First-principles data

Li3AlGeSe5 (Pna2_1) | r2SCAN meta-GGA | density: 3.62 g/cm³ | energy above competing phases: 3 meV/atom | cohesive energy: 3.53 eV/atom
V2O5 (P4/n) | r2SCAN meta-GGA | Fröhlich coupling α of the electrons: 2.75 | binding of the electrons' large polaron: 224.6 meV | mass of the electrons' large polaron: 3.799 mₑ | Fröhlich coupling α of the holes: 4.39 | binding of the holes' large polaron: 376.5 meV | mass of the holes' large polaron: 15.278 mₑ
BaPdSi(110) surface (P2_13) | DFT (PBEsol) | work function: 2.34 eV
Cu2MgTe2 (R-3m) | optB86b-vdW | density: 6.12 g/cm³ | energy above competing phases: 60 meV/atom
GdIn13Se21(0001) surface (P3) | r2SCAN+rVV10 | surface energy: 0.13 J/m²
Ba4N2I (P2/m) | r2SCAN+rVV10 | volume: 34.1 Å³ per atom
Lu3AlO6 (R-3) | an estimate of Ce³⁺'s light (PBEsol ΔSCF and a learned potential's force constants, scaled to measurement) | estimated energy of Ce³⁺'s 5d-4f emission: 2.97 eV
NbReO6 (P2_1) | r2SCAN+rVV10 | bulk modulus: 55 GPa
Co6O7(OH)5 (P21/m), (101) surface, on: anion | r2SCAN+U | adsorption energy of CH3 on an anion: -0.43 eV
HfZr2P(310) surface (P4_2/n) | r2SCAN meta-GGA | work function: 3.32 eV
MgCdZnAs2 (P2_1/m) | r2SCAN meta-GGA | density: 5.64 g/cm³ | cohesive energy: 2.37 eV/atom
Ti2Os3Al (P-3m1), interstitial H | r2SCAN meta-GGA | binding energy of one added H atom: -0.09 eV | volume that one added H atom takes up: 3.2 Å³ | change of the cell's net moment with one H atom added: 0.00 μB
Cd2Be5Te7 (I-4m2), interstitial H | the study of a defect (r2SCAN+rVV10, against HSE06's band edges) | defect's formation energy in mid-gap, under the growth that favours it: 1.47 eV
Mg14CdZnO16 (P4/mmm) | r2SCAN meta-GGA | binding energy of a hydrogen-like donor: 47.45 meV | orbital radius of a hydrogen-like donor: 12.8 Å | static permittivity that screens a point charge: 11.7
K2GaAlSe4 (I-42m) | HSE06 hybrid DFT | volume: 26.7 Å³ per atom
Sc4Hf2C4NBr (P-3m1) | r2SCAN meta-GGA | density: 6.74 g/cm³ | energy above competing phases: 101 meV/atom | cohesive energy: 6.61 eV/atom | states at Fermi level: 0.07 per eV per atom
WSi2N4 (P-6m2) | r2SCAN meta-GGA | volume: 10.6 Å³ per atom
thortveitite-type indium germanate (C2/m) | r2SCAN meta-GGA | shear modulus: 54 GPa | Young's modulus: 144 GPa
CaNdScO4 (Pnma), oxygen-site vacancy (VO) | the study of a defect (r2SCAN, against HSE06's band edges) | mid-gap formation energy of an O vacancy at the oxygen-poor limit: -1.99 eV
Er2ZrNi2 (R-3), hydrogen interstitial (H_i) | r2SCAN meta-GGA (remark: 4f moments left out) | binding energy of one added H atom: 1.09 eV | volume that one added H atom takes up: -1.4 Å³ | change of the cell's net moment with one H atom added: 0.00 μB
La4SiTe3 (Pm-3m) | r2SCAN+rVV10 | bulk modulus: 61 GPa
Pb2OsO6 (P4_2/mnm) | r2SCAN meta-GGA | formation energy: -1.08 eV per atom
SmNi2Si2 (I4/mmm) | r2SCAN meta-GGA (remark: 4f levels left out) | theoretical band gap: 0.00 eV
BeHfN2 (P3m1) | DFT (PBEsol) | theoretical band gap: 1.99 eV
mercury selenide (Pa-3) | r2SCAN+rVV10 | density: 8.92 g/cm³ | energy above competing phases: 67 meV/atom | cohesive energy: 1.89 eV/atom | states at Fermi level: 0.02 per eV per atom; vs experiment: HgSe (F-43m): cohesive energy 1.82 eV per atom (298 K); HgSe (tiemannite, F-43m): density 8.39 g/cm³
BaSr3Te2Se2(11-20) surface (R3m) | r2SCAN meta-GGA | surface energy: 0.67 J/m²
Ta6RhGa (Pm-3) | r2SCAN meta-GGA | formation energy: -0.25 eV per atom
Rb2Zn2ThSeS4 (Cmc21) | r2SCAN meta-GGA | energy of the cheapest swap of two unlike atoms: 1.72 eV
Mg2BeAsCl3 (P-3m1) | r2SCAN meta-GGA | magnetic moment: 0.00 μB per atom
ZrSi2N4 (P-3m1), neutral N vacancy | r2SCAN meta-GGA | change of the net moment by a vacancy: 0.00 μB
Li4ScHf2N5 (P2_1/c), neutral nitrogen-site vacancy (VN) | r2SCAN meta-GGA | change of the net moment by a vacancy: 0.00 μB
Hg2In3AlSn2P8 (P-4) | r2SCAN+rVV10 | volume: 24.6 Å³ per atom